First-principles data

PET-OMAD-S (machine-learned potential) run on AuHg (P63/mmc) (remark: without LO-TO splitting) finished: ω_max(Γ) = 169 1/cm
PBEsol run on Cd₂ZnS₂Se (I4̄m2, No. 119), biaxially strained by -1% in the (001) plane (remark: without LO-TO splitting) finished: ω_max(Γ) = 299 1/cm
PBE run on MoAg (Cmmm), +2% uniaxial strain along [001], other dimensions held (remark: without LO-TO splitting) finished: ω_max(Γ) = 182 1/cm
LDA run on pyrite-type MgTe₂ (Pa3̄, No. 205) (remark: without LO-TO splitting) finished: ω_max(Γ) = 238 1/cm
PET-MAD-S 1.6 (machine-learned potential) run on t-Te (remark: without LO-TO splitting) finished: ω_max(Γ) = 138 1/cm; vs observed: highest zone-centre phonon = 141 cm⁻¹ (Raman at room temperature)
PET-MAD-S 1.6 (machine-learned potential) run on Rb₂K₂Se₃S₃ (Cm, No. 8) (remark: without LO-TO splitting) finished: ω_max(Γ) = 440 1/cm
LDA run on C (R-3m), +2% biaxial strain in the (0001) plane, other dimensions held (remark: without LO-TO splitting) finished: ω_max(Γ) = 1494 1/cm; vs observed: unstrained C (diamond, Fd-3m): highest zone-centre phonon = 1332 cm⁻¹ (single crystal, Raman)
PBEsol run on MgCdSSe (R3m), +1.2% uniaxial strain along [0001] (remark: without LO-TO splitting) finished: ω_max(Γ) = 333 1/cm
MACE-MPA-0 (machine-learned potential) run on Heusler Rh₂CuSn (Fm3̄m, No. 225), biaxially strained by +3.6% in the (001) plane (remark: without LO-TO splitting) finished: ω_max(Γ) = 176 1/cm
LDA run on wurtzite InAs (P63mc) (remark: without LO-TO splitting) finished: ω_max(Γ) = 220 1/cm; vs observed: InAs (P63mc): highest zone-centre phonon = 217.2 cm⁻¹ (nanostructure, 78 K, Raman scattering)
PET-OMat-S (machine-learned potential) run on SnCd₃O₄ (P3m1, No. 156) (remark: without LO-TO splitting) finished: ω_max(Γ) = 445 1/cm
PBE run on Mg₂ZnO₃ (P3̄m1, No. 164), ε_[0001] = -1%, uniaxial (remark: without LO-TO splitting) finished: ω_max(Γ) = 603 1/cm
r2SCAN+D3(BJ)-ATM run on delta′-LiAl₃ (Pm3̄m, No. 221) (remark: without LO-TO splitting) finished: ω_max(Γ) = 386 1/cm
GFN1-xTB (tight binding) run on CuPt-ordered In₂PAs, (0001) plane strained biaxially by +2%, remaining dimensions unchanged (remark: without LO-TO splitting) finished: ω_max(Γ) = 308 1/cm
PET-OMat-S (machine-learned potential) run on 4H-SiC (P6₃mc, No. 186), ε_[0001] = -2.4%, uniaxial (remark: without LO-TO splitting) finished: ω_max(Γ) = 939 1/cm; vs observed: unstrained SiC (3-layer polytype, F-43m): highest zone-centre phonon = 795 cm⁻¹ (Raman)
PBE run on MoSSe, sheet (remark: without LO-TO splitting) finished: ω_max(Γ) = 427 1/cm
LDA run on Pb₂ZrSnO₆ (R3m, No. 160) (remark: without LO-TO splitting) finished: ω_max(Γ) = 799 1/cm
EAM (force field) run on Fe₂PtNi (R3̄m, No. 166) (remark: without LO-TO splitting) finished: ω_max(Γ) = 278 1/cm
PBEsol run on Na3LiS4 (P-6m2), -2% uniaxial strain along [0001] (remark: without LO-TO splitting) finished: ω_max(Γ) = 470 1/cm
MACE-MPA-0 (machine-learned potential) run on FeSe, 2D slab, uniaxial ε = +1% along the shortest lattice translation (remark: without LO-TO splitting) finished: ω_max(Γ) = 277 1/cm
PBE run on K₂NaCl₃ (P3̄m1, No. 164), biaxially strained by -1.2% in the (0001) plane (remark: without LO-TO splitting) finished: ω_max(Γ) = 202 1/cm
MACE-MPA-0 (machine-learned potential) run on Ga₄Al₂NAs₅ (P3m1, No. 156) (remark: without LO-TO splitting) finished: ω_max(Γ) = 524 1/cm
PET-OMat-S (machine-learned potential) run on AuLiAl₄ (Cccm, No. 66) (remark: without LO-TO splitting) finished: ω_max(Γ) = 540 1/cm
SevenNet-l3i5 (machine-learned potential) run on Li₂Pd₃SeO₈ (R3̄m, No. 166) (remark: without LO-TO splitting) finished: ω_max(Γ) = 621 1/cm
PET-MAD-S 1.6+D3(BJ) (machine-learned potential) run on beta-GaSe (P63/mmc), -2.25% biaxial strain in the (0001) plane (remark: without LO-TO splitting) finished: ω_max(Γ) = 315 1/cm; vs observed: unstrained GaSe (hexagonal layered (beta), P63/mmc): highest zone-centre phonon = 306.4 cm⁻¹ (single crystal, Raman scattering)
PET-OMat-S (machine-learned potential) run on In5ScN6 (P31m) (remark: without LO-TO splitting) finished: ω_max(Γ) = 567 1/cm
PBE+D3(BJ) run on LiBiBr₄ (R3̄m, No. 166) (remark: without LO-TO splitting) finished: ω_max(Γ) = 222 1/cm
Stillinger-Weber (force field) run on Cd4Hg2SSe5 (P3m1) (remark: without LO-TO splitting) finished: ω_max(Γ) = 352 1/cm
SevenNet-0 (machine-learned potential) run on Sr₂TiPbO₆ (Fm3̄m, No. 225) (remark: without LO-TO splitting) finished: ω_max(Γ) = 772 1/cm
PBE run on orthorhombic ZnSiN₂, biaxially strained by -2% in the (010) plane (remark: without LO-TO splitting) finished: ω_max(Γ) = 938 1/cm
MACE-MPA-0+D3(BJ) (machine-learned potential) run on Sn₃ZrSe₈ (P3̄m1, No. 164) (remark: without LO-TO splitting) finished: ω_max(Γ) = 228 1/cm
LDA run on SnCdSSe (R3m, No. 160) (remark: without LO-TO splitting) finished: ω_max(Γ) = 195 1/cm